HfTiSi4 (Amm2)
functional: PET-OMAD-S (machine-learned potential)
E_f: -0.7 eV atom⁻¹

HfZrTi2Si4Ge4 (P2)
functional: PET-OMat-S (machine-learned potential)
polycrystalline shear modulus in the Voigt-Reuss-Hill approximation: 82.06 GPa
E_VRH: 200.0 GPa
max. Γ phonon freq. (computed cell): 359.0 cm^-1
mixing energy relative to ZrTiSi2Ge2 and HfTiSi2Ge2 in the P2 structure: -1.374 meV/atom
VRH Poisson's ratio: 0.218
longitudinal wave speed c_L in a polycrystal: 5.913 km s⁻¹

RuCoSi2(100) surface (P2_1), d_slab = 9.1 Å
functional: optB88-vdW
work function φ: 4.5 eV

zinc-blende AlN(110) surface, d_slab = 7.8 Å
functional: PET-OMAD-S+D3(BJ) (machine-learned potential)
surface energy γ: 2.8 J/m^2

Sc2Ge2Se5 (P-3m1)
functional: HSE06
calculated bandgap: 1.2 eV

TiRuGe(001) surface (P4/nmm), d_slab = 6.1 Å
functional: PBEsol
remark: doubtful
electronic DOS in a window of about ±0.2 eV centered on the Fermi energy: 0.249 states/eV per atom

rutile RhO2(001) surface, d_slab = 9.3 Å
functional: PBE
mean nearest-neighbour distance: 1.919 Å
film thickness (nucleus to nucleus): 7.874 Å
shortest interatomic distance d_min: 1.883 Å

MoAlB (C2/c)
functional: WC
electronic DOS in a window of about ±0.4 eV centered on the Fermi energy: 0.233 states/eV per atom

Cs2O (R-3m)
functional: LDA
remark: doubtful: it relaxed to a cell whose proportions differ from the given one's by over 8%
calculated bandgap: 1.3 eV
experiment: band gap 1.65 eV (powder, 4.2 K, optical absorption)

MgZnSe2 (P-4m2), Fe_Mg defect, on 1 of 8 sublattice sites
functional: PBE
M_tot per cell: 4 Bohr magnetons
highest spin magnetic moment among all atomic sites: 3.171 Bohr magnetons

Bi2Sb2S3Te3 (C2/m)
functional: MACE-MPA-0+D3(BJ) (machine-learned potential)
remark: without LO-TO splitting
highest optical phonon frequency at Γ: 241 cm^-1

GeSiO4(001) surface (P-42_1m), d_slab = 5.6 Å
functional: PBE
ionisation energy: 8.0 eV

CsSc3Au2Te6(110) surface (C2/m), d_slab = 4.0 Å
functional: PET-OMat-S (machine-learned potential)
surface energy γ: 0.3 J/m^2

YTaO4(100) surface (I-4m2), d_slab = 8.0 Å
functional: SevenNet-l3i5 (machine-learned potential)
surface energy γ: 0.6 J/m^2

Nb5TeSeS2 (Cm)
functional: optB88-vdW
remark: doubtful: it includes the strain energy of another functional's geometry
E_f: -0.7 eV atom⁻¹

TaMo3Se8, Bi_Mo defect (site 2 of 3) in a sheet, on 1 of 9 sublattice sites
functional: optB86b-vdW
work function φ: 5.4 eV